Calculated properties

formula, symmetry, method, cell volume per atom [A^3/atom], experiment
CaAu₂Ge₂, P4/nmm, DFT-r2SCAN, 20.6, CaAu2Ge2 (I4/mmm): volume = 20.08 Å³/atom (diffraction)
α-MnS, Fm-3m, HSE06+D3, 16.7, volume = 17.82 Å³/atom (diffraction)
PbAl₂O₄, Ama2, DFT-r2SCAN, 14.2, volume = 14.14 Å³/atom (diffraction)
CsScTe₃, Cmcm, DFT-r2SCAN, 38.8, -
LiNiO₂, P2₁/c, r2SCAN+U, 8.3, -
PbTe, P63/mmc, r2SCAN+rVV10, 34.5, PbTe (Fm-3m): volume = 29.18 Å³/atom (diffraction)
CuAuH₂Se₂, P2/c, r2SCAN+D4, 18.4, -
YMgPdSn, F-43m, DFT-r2SCAN, 21.4, -
CoNiSi₄, P4/mmm, DFT-r2SCAN, 12.6, -
DyCu₂S₂I, P3̄m1, DFT-r2SCAN, 23.8, -
Y₃InSb₄O₁₆, P2/c, DFT-HSE06, 12.5, -
TlCaBr₂Cl, Amm2, r2SCAN+rVV10, 34.0, -
K₂Ta₃Br₉, C2/m, r2SCAN+rVV10, 28.7, -
KLiTe, P6₃/mmc, r2SCAN+rVV10, 30.5, KLiTe (P4/nmm): volume = 30.12 Å³/atom (diffraction)
AgAuS, P21/m, r2SCAN+rVV10, 21.9, -
Lu₇Y₂Cu₆, I4/mmm, DFT-r2SCAN, 21.5, -
Nb₂C, P3̄m1, r2SCAN+rVV10, 14.0, -
NbBeB, I4₁md, DFT-r2SCAN, 10.1, -
ordered SnSb₀.₅As₀.₅, R3̄m, r2SCAN+rVV10, 25.9, -
WRu₄B₇, P6̄m2, DFT-r2SCAN, 9.6, -
Bi₂SnS₄, R3̄m, r2SCAN+rVV10, 25.6, -
ZnIBr, Pmmn, r2SCAN+D4, 32.5, -
BS, I4/m, r2SCAN+rVV10, 13.5, -
Li₆BaPd, Imm2, DFT-r2SCAN, 24.9, -
Nd₂Ti₃O₉, P3̄c1, DFT-r2SCAN, 12.2, -
Sr₆C₂₀P₃, P1̄, DFT-r2SCAN, 15.5, -
InSn₄, Cmmm, DFT-r2SCAN, 27.3, -
Ba2PtTiO6, Fm-3m, DFT-r2SCAN, 12.9, -
LiTmCu₂O₄, P1̄, DFT-r2SCAN, 10.9, -
Sc2PdPt, Amm2, DFT-r2SCAN, 18.6, -
La₂ScIn, P4/mmm, DFT-r2SCAN, 29.5, -
K₃AgGe₄, Pmmn, DFT-r2SCAN, 30.6, -